1. Pt2Co3Fe5 (P4/mmm), (001) plane strained biaxially by -2%: DFT (PBEsol) net magnetic moment 1.9 μB per atom
2. bcc elemental iron (Im-3m), initial structure: Fmmm: TPSS net magnetic moment 2.3 μB per atom [measured: saturation moment per atom 2.22 μB (bulk)]
3. Ni2CoFe (Pmmm), (001) plane strained biaxially by -3%, remaining dimensions unchanged: revPBE net magnetic moment 1.4 μB per atom
4. Fe2Na2Ge2O7 (Ama2): r2SCAN meta-GGA net magnetic moment 0.0 μB per atom
5. CrTiN2 (P3m1): r²SCAN+rVV10 net magnetic moment 0.7 μB per atom
6. Ni6Pt3Fe2Mn (Pmm2), (100) plane strained biaxially by +2.4%: LAK net magnetic moment 1.4 μB per atom
7. CoRuSi2 (P2_1), (001) plane strained biaxially by -3%: WC net magnetic moment 0.0 μB per atom
8. HfVCN (P4/mmm): RPBE (remark: doubtful) net magnetic moment 0.3 μB per atom
9. CuRuLa2Sb4 (P-4m2): DFT (PBE) net magnetic moment 0.0 μB per atom
10. Ni4Pd4PtFe3 (Pmm2), applied [100]–[010] shear of +1.5%: AM05 net magnetic moment 1.1 μB per atom
11. RuReV2 (Fm-3m), with the lattice vectors of Ta2ReRu: DFT (PBEsol) (remark: doubtful) net magnetic moment 0.0 μB per atom
12. Bi2MnCa (P4/nmm): DFT (PBE) net magnetic moment 0.0 μB per atom
13. B20 manganese silicide: r2SCAN meta-GGA net magnetic moment 1.0 μB per atom [measured: saturation moment per atom 0.2 μB (below Curie temperature)]
14. Fe2Pt3Ni3 (P4mm), +1% biaxial strain in the (001) plane: DFT (PBEsol) net magnetic moment 1.1 μB per atom
15. manganese monoselenide (MnSe) (R-3m), (0001) plane strained biaxially by +1%: HSE06 hybrid DFT net magnetic moment 0.0 μB per atom
16. ReMoSe4 (P-6m2): DFT-LDA net magnetic moment 0.0 μB per atom
17. manganese monotelluride (MnTe) (Cmc2_1), +1.5% [010] uniaxial strain: HSEsol net magnetic moment 0.0 μB per atom
18. CsLaFeTaO6 (F-43m): vdW-DF-C09 net magnetic moment 0.5 μB per atom
19. siderite (FeCO3) (R-3c), -1.5% uniaxial strain along [1-100]: DFT (PBEsol) net magnetic moment 0.8 μB per atom
20. NbCo (P-6m2): optB88-vdW net magnetic moment 0.3 μB per atom
21. MoVP2I2 (P-6m2), at 0.5 GPa: DFT-LDA (remark: doubtful) net magnetic moment 0.3 μB per atom
22. VNbO4 (I4_1md): vdW-DF-cx net magnetic moment 0.3 μB per atom
23. VCoHfSi2 (I-4m2): DFT (PBEsol) net magnetic moment 0.3 μB per atom
24. rutile vanadium(IV) oxide: PW91 net magnetic moment 0.3 μB per atom
25. Sn2Cu3Co3 (Pmm2): DFT (PBEsol) net magnetic moment 0.3 μB per atom
26. FeGd3O6 (Cmc2_1): PBE+U net magnetic moment 0.2 μB per atom
27. SnGa2Co6Mn3 (P-3m1), with the lattice vectors of Mn3Co6Ga2Ge: DFT (PBE) net magnetic moment 1.1 μB per atom
28. cesium trichlorotitanate(III) (CsTiCl3) (P6_3/mmc): PW91 (remark: doubtful) net magnetic moment 0.2 μB per atom
29. V2PO5 (C2/c): r2SCAN meta-GGA net magnetic moment 0.6 μB per atom [measured: VP0.5O2.5 (alloy, C2/c): saturation moment per atom 0.0675 μB (2 K, magnetisation)]
30. perovskite yttrium orthochromite, applied [100]–[001] shear of +3.6%: HSE06 hybrid DFT (remark: not the ground state) net magnetic moment 0.6 μB per atom
31. NiCoBr4, sheet, under an in-plane biaxial strain of +2.25%: DFT-LDA net magnetic moment 0.8 μB per atom
32. calcium chromite (CaCr2O4) (Fd-3m), opposite spins on successive (001) layers: DFT (PBEsol) net magnetic moment 0.0 μB per atom